Simulation summary

Calculations on spinel Ni3O4 with r2SCAN meta-GGA yield a volume of 9.3 Å³ per atom.

With DFT (PBEsol), we obtain for IrRhAg6 [P-6m2] a volume of 15.9 Å³ per atom.

Calculations on alpha-germanium(IV) nitride with DFT (PBEsol) yield a volume of 12.5 Å³ per atom.

Calculations on WMoTe4 [#11] with rVV10 yield a volume of 26.9 Å³ per atom.

Calculations on TaW2Mo3N6 [#156] with DFT (PBE) yield a volume of 12.1 Å³ per atom.

Calculations on RuPt [#166] ((0001) plane strained biaxially by +1%) with DFT-LDA yield a volume of 14.1 Å³ per atom.

With PET-OMat-S (machine-learned potential), we obtain for K4CuCrS4 [I222] (-1% biaxial strain in the (001) plane) a volume of 26.1 Å³ per atom.

Calculations on indium monobromide [#63] with DFT-LDA yield a volume of 29.1 Å³ per atom. As measured, InBr (Cmcm) has a volume of 32.67 Å³/atom (diffraction).